Task: estimate the r2SCAN0 result for trilead tetraoxide (space group P4₂/mbc, no. 135).
Answer: unit-cell edge length a 8.867 angstrom and lattice parameter c 6.534 angstrom
In the lab, it shows a = 8.8, c = 6.56 Å (minium).

Task: estimate the AM05 result for LaSbS₂Br₂ (space group P2₁/c, no. 14).
Answer: unit-cell edge length a 8.711 angstrom, length of lattice vector b 9.245 angstrom, lattice parameter c 17.652 angstrom and β 103.76 deg

Q: What does vdW-DF2 give for chernovite (yttrium orthoarsenate)?
A: The unit-cell edge length a is 7.214 angstrom and the lattice parameter c is 6.473 angstrom.
When it is measured, a = 7.039, c = 6.272 Å (chernovite, single crystal).

Q: What does SCAN give for 2H-SnS2 (space group P-3m1)?
A: The unit-cell edge length a is 3.670 angstrom and the lattice parameter c is 6.161 angstrom.
Experimentally, it has a = 3.649 Å (powder X-ray diffraction).

Q: What does revPBE give for hcp elemental gadolinium (space group P6₃/mmc, no. 194)?
A: The unit-cell edge length a is 3.691 angstrom and the lattice parameter c is 5.915 angstrom.
Experimentally, it has a = 3.634, c = 5.781 Å (α, hP2, 298 K).

Q: What does optB88-vdW give for Ga₂SnGeS₆ (space group Fdd2, no. 43)?
A: The unit-cell edge length a is 7.268 angstrom, the length of lattice vector b is 45.546 angstrom and the lattice parameter c is 11.687 angstrom.
In experiments on it, a = 7.229, b = 45.366, c = 11.607 Å (298 K, diffraction, on the paper's own axes).

Task: estimate the HSEsol result for Ba₄B₁₁O₂₀F (space group Cmc2₁, no. 36).
Answer: unit-cell edge length a 18.734 angstrom, length of lattice vector b 10.640 angstrom and lattice parameter c 8.581 angstrom
When it is measured, a = 18.811, b = 10.715, c = 8.603 Å (296 K, diffraction, on the paper's own axes).

Q: What does r2SCANh give for defect chalcopyrite HgIn₂Te₄ (space group I4̄, no. 82)?
A: The unit-cell edge length a is 6.344 angstrom and the lattice parameter c is 12.535 angstrom.
As measured, it has a = 6.186, c = 12.37 Å (defect chalcopyrite, 298 K, structure assignment uncertain).